First-principles data

Q: What does r2SCAN+rVV10 give for BaGdCl<sub>5</sub> (C2/c, #15)?
A: The average volume per atom is 25.6 A^3/atom.

Task: estimate the r2SCAN+rVV10 result for SrAuAs (P63/mmc).
Answer: average volume per atom 24.3 A^3/atom

Task: estimate the r²SCAN result for CsNa<sub>5</sub>S<sub>3</sub> (Amm2, #38).
Answer: average volume per atom 24.2 A^3/atom

Task: estimate the r²SCAN result for AgNi<sub>4</sub>O<sub>5</sub> (R-3m, #166).
Answer: average volume per atom 10.0 A^3/atom

Task: estimate the r2SCAN+U result for Li<sub>5</sub>Mn<sub>3</sub>O<sub>8</sub> (P1, #1).
Answer: average volume per atom 8.4 A^3/atom

Experiment gives CsSnF3 (P21/c) a volume of 22.72 Å³/atom (296 K, diffraction).
Task: estimate the r²SCAN result for CsSnF<sub>3</sub> (Pnma, #62).
Answer: average volume per atom 22.4 A^3/atom

Task: estimate the r²SCAN result for Ca2PF (R-3m).
Answer: average volume per atom 20.9 A^3/atom

When K3OI (Pm-3m) is measured, the volume is 29.49 Å³/atom (diffraction).
Q: What does r2SCAN+rVV10 give for cubic antiperovskite K<sub>3</sub>OI?
A: The average volume per atom is 28.9 A^3/atom.

Q: What does PBE give for TaOsIr (Pnma, #62)?
A: The average volume per atom is 15.5 A^3/atom.

Task: estimate the r²SCAN result for Ca<sub>4</sub>Ag<sub>4</sub>Al (I4/mmm, #139).
Answer: average volume per atom 26.3 A^3/atom

Task: estimate the r²SCAN result for RbAlCl<sub>4</sub> (Pnma, #62).
Answer: average volume per atom 30.6 A^3/atom

Q: What does PBE give for Ti<sub>4</sub>WSi<sub>3</sub> (P-31m, #162) (spin-restricted)?
A: The average volume per atom is 15.3 A^3/atom.

Q: What does r²SCAN give for Li<sub>2</sub>ClF (P4/mmm, #123)?
A: The average volume per atom is 12.9 A^3/atom.

Task: estimate the r²SCAN result for SrCoF6 (R-3).
Answer: average volume per atom 13.7 A^3/atom

Q: What does r²SCAN give for HoPaO4 (P4/mmm)?
A: The average volume per atom is 12.8 A^3/atom.

Q: What does r²SCAN give for Ca<sub>2</sub>VO<sub>4</sub> (Fd-3m, #227)?
A: The average volume per atom is 13.2 A^3/atom.

Task: estimate the r²SCAN result for Fe<sub>2</sub>Al<sub>5</sub> (C2/m, #12).
Answer: average volume per atom 14.4 A^3/atom

Task: estimate the HSE06+D3 result for KY2BiS6 (Cm).
Answer: average volume per atom 25.6 A^3/atom

Task: estimate the r²SCAN result for U<sub>2</sub>W<sub>3</sub>Si<sub>4</sub> (P2<sub>1</sub>/c, #14).
Answer: average volume per atom 16.8 A^3/atom

Task: estimate the r²SCAN result for Ba<sub>4</sub>Al<sub>5</sub>Ge<sub>3</sub> (P-6m2, #187).
Answer: average volume per atom 29.3 A^3/atom

Q: What does r²SCAN give for double perovskite Ca<sub>2</sub>ScNbO<sub>6</sub>?
A: The average volume per atom is 12.2 A^3/atom.

Task: estimate the r²SCAN result for CuAuSn (I4/mmm, #139).
Answer: average volume per atom 18.1 A^3/atom

In the lab, Ta2VO6 (P42/mnm) shows a volume of 11.05 Å³/atom (diffraction).
Q: What does HSE06 give for Ta2VO6 (P42/mnm)?
A: The average volume per atom is 11.6 A^3/atom.

Q: What does r2SCAN+rVV10 give for Bi<sub>2</sub>Th<sub>3</sub>Te<sub>5</sub> (I-43m, #217)?
A: The average volume per atom is 33.4 A^3/atom.

Task: estimate the PBE result for Pt<sub>2</sub>B (P-3m1, #164).
Answer: average volume per atom 13.4 A^3/atom

In the lab, BiOF (P4/nmm) shows a volume of 14.66 Å³/atom (diffraction).
Q: What does r²SCAN give for BiOF (Pbcm, #57)?
A: The average volume per atom is 14.7 A^3/atom.

Q: What does r²SCAN give for Na<sub>2</sub>ZnF<sub>4</sub> (P2/c, #13)?
A: The average volume per atom is 13.5 A^3/atom.

Q: What does r²SCAN give for CaSc<sub>5</sub>O<sub>3</sub> (P-3m1, #164)?
A: The average volume per atom is 16.3 A^3/atom.

Q: What does r²SCAN give for CaEuO<sub>2</sub> (P4/mmm, #123)?
A: The average volume per atom is 15.1 A^3/atom.

Task: estimate the PBE result for SnS<sub>2</sub>O<sub>7</sub> (P2<sub>1</sub>, #4).
Answer: average volume per atom 19.5 A^3/atom

As measured, LuNiO3 (P21/c) has a volume of 10.31 Å³/atom (diffraction).
Q: What does r2SCAN+U give for LuNiO<sub>3</sub> (P-1, #2)?
A: The average volume per atom is 11.7 A^3/atom.

Task: estimate the r²SCAN result for Zn<sub>3</sub>InGaO<sub>6</sub> (R3m, #160).
Answer: average volume per atom 11.7 A^3/atom